Simulation summary

1. Cs2Pt3S2Se2 (Fmm2), (110) surface, 5.6 Å film: DFT-PBE electron affinity 3.06 eV
2. beta-NOTa (001) (P2₁/c), 7.7-Å-thick slab: DFT-PBEsol electron affinity 4.99 eV
3. AlAs₃Ga₂ (112̄0) (P3m1), 6.1-Å-thick slab: HSE06@PBE calculated band gap 0.95 eV
4. L10 iron platinum (110) (P4/mmm), 9.5-Å-thick slab: DFT (LDA) density of states within about 0.2 eV of the Fermi level 0.915 states/eV per atom, largest spin moment on one atom 2.987 μB
5. Li3PSeS3 (Cm): DFT-PBE formation energy -0.89 eV per atom
6. CsAsF6 (R-3): DFT-r2SCAN lattice constant c 7.874 Å, density 4.011 g/cm³, mean distance to the nearest neighbour 1.916 Å, shortest distance between two atoms 1.747 Å; vs experimental value: c = 8.05 Å (single crystal, single-crystal X-ray diffraction)
7. ordered Pd₃Zn₀.₅Hg₀.₅ (P6̄m2): DFT (LDA) bulk modulus 198 GPa
8. ordered Ga₀.₅Al₀.₅As₀.₅Sb₀.₅ (112̄0) (P3m1), 8.4-Å-thick slab: DFT-HSE06 calculated band gap 1.79 eV
9. AsGa₃PSb (112̄0) (P3m1), 6.1-Å-thick slab: DFT-r2SCAN (remark: doubtful: it includes the strain energy of another functional's geometry) surface energy 0.66 J/m²
10. Al₂Ge₂Y (112̄0) (P3̄m1), 6.4-Å-thick slab: DFT (LDA) density of states within about 0.2 eV of the Fermi level 0.312 states/eV per atom
11. CrSe2, sheet: DFT-PBE lattice constant a 3.456 Å, mean distance to the nearest neighbour 2.489 Å, height between the outermost atoms 2.978 Å, mean distance from Cr to its 6 nearest neighbours 2.489 Å
12. ordered Cd₀.₅Hg₀.₅Se (R3m): WC calculated gap between filled and empty levels 0.000 eV
13. Ge₂Si₂TaW (F222): DFT-r2SCAN volume 15.0 Å³ per atom
14. BiPb (110) (P4/mmm), 12.5-Å-thick slab: DFT-r2SCAN surface energy 0.34 J/m²
15. As₂CoFe (100) (Pmn2₁), 5.1-Å-thick slab: DFT-PBE (remark: doubtful) density of states within about 0.2 eV of the Fermi level 1.197 states/eV per atom
16. BiLa₄Sb (I4mm), Si-for-Sb substitution, on 1 of 5 sublattice sites: DFT-PBE substitution energy 1.31 eV
17. ferric oxide (0001) (R3̄c), 8.8-Å-thick slab: DFT-PBEsol (remark: doubtful) surface energy 1.45 J/m²; vs experimental value: Fe2O3 (haematite, R-3c): mean surface energy = 1.357 J/m² (surface free energy in vacuo)
18. MgCuO3 (R-3), (0001) surface, 18.2 Å film: DFT-r2SCAN largest spin moment on one atom 0.844 μB
19. MnNbP (Pnma): DFT-PBEsol lattice constant a 6.090 Å, lattice constant b 3.577 Å, lattice constant c 7.041 Å, density 7.745 g/cm³, mean distance to the nearest neighbour 2.371 Å, shortest distance between two atoms 2.269 Å; vs experimental value: a = 6.166, b = 3.533, c = 7.22 Å (orthorhombic Pnma, 9 K, Pnma setting, diffraction, on the paper's own axes)
20. IGZO (R3m), neutral In vacancy, supercell of 28 atoms: DFT-PBEsol calculated widest gap near the Fermi level 1.436 eV, calculated gap between filled and empty levels 0.000 eV; vs experimental value: undoped InGaZnO4 (R-3m): band gap = 3.27 eV (powder, optical gap)
21. GeHfV, thin film exposing the (001) face, thickness: approx. 7 Å, indexing: ordered cell: MS2 calculated band gap 0.00 eV
22. ε-GaTe (P-6m2), sheet, 3 layers: PBE+D3(BJ) cleavage energy 0.32 J/m²
23. manganese gallium selenide (I4̄2m), neutral Ga-on-Mn antisite defect, 28-site supercell, all Δμ = 0 relative to the elemental phases: DFT-PBE formation energy 0.18 eV
24. Al₂CoCu (P4/mmm): DFT-PBEsol formation energy -0.42 eV per atom
25. ordered PbS₀.₅Se₀.₅ (100) (P4/nmm), 4.2-Å-thick slab: DFT (LDA) ionization energy 5.05 eV
26. niobium gallium carbide MAX phase: DFT (LDA) density of states within about 0.4 eV of the Fermi level 0.415 states/eV per atom
27. AuCu₃ (P6̄m2): DFT-PBEsol elastic constant C33 248.5 GPa, elastic constant C44 40.73 GPa
28. epsilon-tantalum nitride (101̄0) (P6̄2m), 7.5-Å-thick slab: AM05 (remark: doubtful: it includes the strain energy of another functional's geometry) surface energy 3.11 J/m²
29. PtNiAl3 (P3m1), (11-20) surface, 6.2 Å film: WC work function 4.52 eV
30. HgZnTe2 (R3m), neutral Te-on-Zn antisite, 28-atom cell, from the pure elements: DFT-PBE formation energy 2.18 eV
31. Fe₂Ni (P3̄m1), Mo-for-Fe substitution, on 1 of 18 sublattice sites: DFT-PBE (remark: doubtful) lattice constant a 4.050 Å, lattice constant c 2.470 Å, mean distance from the doped site to its 8 nearest neighbours 2.517 Å, change in volume per atom 0.638 %
32. t-zirconia (100), 5.4-Å-thick slab: HSE06@PBE calculated band gap 4.41 eV; vs experimental value: bulk ZrO2 (tetragonal, P42/nmc): band gap = 5.8 eV